Co₁₃Au₂ [No. 2] by DFT (r2SCAN) -> average volume per atom 12.0 Å^3/atom
RuSi₄P₄(102) surface [No. 1] by DFT (r2SCAN) (remark: may be polar) -> surface energy σ 1.49 J/m2
Sc₄BS₃ [No. 65] by DFT (r2SCAN) -> G 75 GPa, E-modulus 182 GPa
CaTi₂N₃ [No. 164] by DFT (r2SCAN) -> formation energy per atom -1.73 eV per atom
Ti2Ge3 [Cmce], (101) surface by DFT (r2SCAN) (remark: on (101), next to Ge and Ti) -> E_ads(dissociated H₂, adjacent fragments, r2SCAN) 0.19 eV
GdPd₂O₄(211) surface [No. 88] by DFT (r2SCAN) -> surface energy σ 1.41 J/m2
γ-Sn₃N₄ by DFT (r2SCAN) -> theoretical minimum direct band gap 0.92 eV; vs experiment: band gap 1.55 eV (γ, spinel)
SbAsSe₃(001) surface [No. 62] by r2SCAN+D4 -> surface energy σ 0.18 J/m2
CdZn3Se4 [P-43m] by the study of doping limits (r2SCAN, against HSE06's band edges) -> CBM energy minus n-type Fermi-level pinning energy -0.34 eV, p-type pinning level E_pin − E_VBM -0.32 eV
MnP-type FeAs [Pnma] by DFT (r2SCAN) -> average volume per atom 14.0 Å^3/atom; vs experiment: volume 13.81 Å³/atom (diffraction)
BaGe₇P₁₂ [No. 148] by the study of doping limits (r2SCAN+rVV10, against HSE06's band edges) -> CBM energy minus n-type Fermi-level pinning energy 0.12 eV, p-type pinning level E_pin − E_VBM 0.14 eV
Na₂CuAlP₂ [No. 72] by r2SCAN+rVV10 -> average volume per atom 17.8 Å^3/atom
Ti₁₆Fe₁₅Sb [No. 225] by DFT (r2SCAN) -> B_0 107 GPa
Ca₃Pd₆Bi₅(100) surface [No. 59] by DFT (r2SCAN) (remark: perhaps lowered by a distortion) -> surface energy σ 0.67 J/m2
FeSn₄ [No. 123] by DFT (r2SCAN) -> total magnetic moment per atom 0.00 Bohr magnetons per atom
TbIrSi(010) surface [No. 62] by RPA, on RPBE's structures -> RPA adsorption energy of CO -1.81 eV
NbSi [Cmcm] by DFT (r2SCAN) -> ρ_0λ 10.1 10⁻¹⁶ Ω m², (ρλ)_min (best transport axis) 6.5 10⁻¹⁶ Ω m², ρ × λ (worst-case axis) 14.1 10⁻¹⁶ Ω m², current spin polarisation (positive for majority spin) 0.00 %
LiSr₈(110) surface [No. 139] by DFT (r2SCAN) -> work function 2.60 eV
Hf₄CN [No. 109] by DFT (PBEsol) -> crystallographic density D_x 13.19 g/cm3, E_compound − E_competing phases 30 meV per atom, density of states at the Fermi level 0.48 per eV per atom
Gd₃MgRu₂ [No. 123] by DFT (r2SCAN) -> largest atomic magnetic moment 7.15 μ_B, μ_0M 1.82 T, absolute DOS spin polarization at E_F 1 %, energy gain of the FM state over the most stable alternative spin configuration 6 meV per magnetic atom
BaSrZr₂O₆ [No. 65] by DFT (r2SCAN) -> formation energy per atom -3.57 eV per atom
PdSe [No. 135] by DFT (r2SCAN) -> total magnetic moment per atom 0.00 Bohr magnetons per atom
TaMo₂ [No. 139] by DFT (r2SCAN) -> G 116 GPa, E-modulus 302 GPa
moganite (SiO₂) [No. 15] by r2SCAN+rVV10 -> average volume per atom 12.1 Å^3/atom; vs experiment: volume 12.67 Å³/atom (298 K, diffraction)